Sc2Fe3Rh [R-3m]
functional: r²SCAN
calculated bandgap energy: 0.00 eV

PtSnS [Pca21]
functional: HSE
calculated minimum direct energy gap: 1.12 eV

LuPaPt2 [Amm2]
functional: GGA-PBEsol
heat of formation: -1.09 eV/atom

Li5P3O4N4 [P1]
functional: HSE
calculated bandgap energy: 7.19 eV

ABW-type RbAlSiO4
functional: PBE0
calculated bandgap energy: 6.92 eV

RbK3Pt2C4 [P-3m1]
functional: r²SCAN+rVV10
shear modulus of elasticity: 20 GPa
elastic modulus (E): 51 GPa

NaZnSb [P63mc]
functional: GGA-PBE
heat of formation: -0.31 eV/atom

KCd2InCl6 [Fm-3m]
functional: HSE
calculated bandgap energy: 3.17 eV

Ca3As4 [P21/c], start: r²SCAN
functional: GW (G0W0 from r²SCAN)
calculated bandgap energy: 0.92 eV

o-CsCu5S3
functional: GGA-PBE
heat of formation: -0.39 eV/atom

MnAuZn [I4mm]
functional: r²SCAN
magnetization M: 1.46 Bohr magnetons per atom

Li2Cu5S5 [P3m1]
functional: r²SCAN
mass density: 4.34 g/cc
ΔE vs. competing phases: 33 meV/atom
cohesive energy per atom: 3.67 eV/atom
DOS(E_F): 0.51 per eV per atom

CuMgMn3Ti3O12 [P1]
functional: r²SCAN
mass density: 4.74 g/cc
ΔE vs. competing phases: 54 meV/atom
cohesive energy per atom: 5.75 eV/atom

thorium nitride fluoride [R-3m]
functional: r²SCAN
mass density: 9.34 g/cc
ΔE vs. competing phases: -121 meV/atom
cohesive energy per atom: 7.00 eV/atom

Cr3Si-type trimolybdenum silicide
functional: GGA-PBE
shear modulus of elasticity: 129.1 GPa
elastic modulus (E): 330 GPa
measured: Young's modulus = 294.2 GPa (293 K)

RbUF4 [Pnma], species: U
functional: r²SCAN
energy to give off solid U: 3.09 eV per U atom
first-step mass loss due to U release: 17.9 %

HfZn3Ga2 [P4/mmm]
functional: r²SCAN
volume per atom: 15.6 A^3/atom

Cs2InBSe6 [P1]
functional: r²SCAN+rVV10
mass density: 4.56 g/cc
ΔE vs. competing phases: 36 meV/atom
cohesive energy per atom: 3.45 eV/atom

ErMoB3 [P21/m]
functional: GGA-PBE
mass density: 8.44 g/cc
ΔE vs. competing phases: 66 meV/atom
DOS(E_F): 0.35 per eV per atom

LaCeSb [I4/mmm]
functional: GGA-PBE
calculated bandgap energy: 0.00 eV

Rh [Fm-3m]
functional: GGA-PBE
calculated bandgap energy: 0.00 eV
measured: band gap = 0 eV (a metal, no gap)

RbEr(SO4)2 [R32]
functional: HSE
remark: 4f levels left out
calculated minimum direct energy gap: 7.75 eV

CsK4Cl5 [I4/mmm]
functional: r²SCAN+rVV10
magnetization M: 0.00 Bohr magnetons per atom

SrHgCdF6 [P-62c]
functional: r²SCAN+rVV10
volume per atom: 12.7 A^3/atom

SrAlSbTe4 [P2/c]
functional: r²SCAN
volume per atom: 36.4 A^3/atom

ScZrPt [Fddd], NM calculation
functional: GGA-PBE
volume per atom: 20.5 A^3/atom

Rh5Pt3Ge4 [Pm]
functional: r²SCAN
heat of formation: -0.44 eV/atom

Tl2PdTe2 [Pbam]
functional: r²SCAN+rVV10
mass density: 8.77 g/cc
cohesive energy per atom: 3.19 eV/atom
DOS(E_F): 0.139 per eV per atom

AuPb2 [I4/mcm]
functional: GGA-PBE
mass density: 12.54 g/cc
ΔE vs. competing phases: -16 meV/atom
cohesive energy per atom: 3.07 eV/atom
DOS(E_F): 0.36 per eV per atom

stishovite (SiO2) [P42/mnm]
functional: r²SCAN
r2SCAN electronic dielectric constant: 3.23
measured: SiO2 (α-quartz, P3121): electronic permittivity = 2.4

NaLaFe2O6 [Fm-3m]
functional: r²SCAN
magnetization M: 0.76 Bohr magnetons per atom

Li2Y4As2Te3 [Imm2]
functional: GGA-PBE
calculated bandgap energy: 0.00 eV